First-principles data

In experiments on LiAlSe2 (Pna21), the band gap is 3.6 eV (powder, optical band gap). At the rVV10 level, LiAlSe2 (P-4m2, no. 115) shows a calculated band gap of 1.56 eV.
According to r2SCAN+rVV10, TiVNi6 (Cmmm) has a calculated band gap of 0.00 eV.
At the HSE06 level, Rb2CaZnF6 (Fm-3m, no. 225) shows a calculated band gap of 7.93 eV.
At the LDA (VWN) level, ZrIr2In (Pmmm, no. 47) shows a calculated band gap of 0.00 eV.
According to r2SCAN, LiIrS2 (R-3m, no. 166) has a calculated band gap of 1.32 eV.
According to N12-SX, Na2TlInBr4 (P2/m, no. 10) (-1.5% uniaxial strain along [100]) has a calculated band gap of 3.35 eV.
According to DD-RSH-CAM, CB4Cl6O (R3m, no. 160) (at 3 GPa) has a calculated band gap of 6.89 eV.
According to vdW-DF2, Zr2CN (P4mm) has a calculated band gap of 0.00 eV.
At the GW (G₀W₀@HSE06) level, LiLa2CuO2S2 (P-4m2, no. 115) (-0.8% biaxial strain in the (100) plane) shows a calculated band gap of 3.50 eV.
According to r2SCAN, Hf3TaN4 (Pmm2, no. 25) (+2.25% uniaxial strain along [100]) has a calculated band gap of 0.00 eV.
According to HSEsol, Ge2C3 (R3m, no. 160) has a calculated band gap of 0.72 eV.
According to HISS, Cu2In2SeSTe2 (C2) has a calculated band gap of 1.36 eV.
In experiments on unstrained C (diamond, Fd-3m), the band gap is 5.45 eV (298 K). At the N12 level, C (Fd-3m) (+2.25% shear strain between [001] and [110]) shows a calculated band gap of 4.34 eV.
When Si (Fd-3m) is measured, the band gap is 1.11 eV (298 K). According to PBEsol0, bct Si (I4/mmm) has a calculated band gap of 1.33 eV.
At the PBEsol level, MnRuRhGe (F-43m) shows a calculated band gap of 0.00 eV.
According to PBEsol, CrIr3 (Pm-3m, no. 221) (+1.5% biaxial strain in the (110) plane) has a calculated band gap of 0.00 eV.
At the WC level, Cs2PdS2 (Immm) shows a calculated band gap of 0.97 eV.
According to HSE06, MnAu2 (I4/mmm, no. 139) (on the lattice of TiAu2) has a calculated band gap of 0.00 eV.
According to HSE03, Y3Au3Ag3Al2Ga (Imm2, no. 44) has a calculated band gap of 0.00 eV.
According to HSE12, Ba3Hf2S7 (I4/mmm, no. 139) has a calculated band gap of 1.81 eV.
At the HSE06 level, TaNi5 (F-43m, no. 216) shows a calculated band gap of 0.00 eV.
According to evGW0@PBEsol, NaIn2GaBr4 (P2/m, no. 10) has a calculated band gap of 2.14 eV.
At the PBEsol level, SnGe5 (P63mc, no. 186) shows a calculated band gap of 0.00 eV.
At the HSE06 level, MgZr2Rh (P4mm) (at 3 GPa) shows a calculated band gap of 0.00 eV.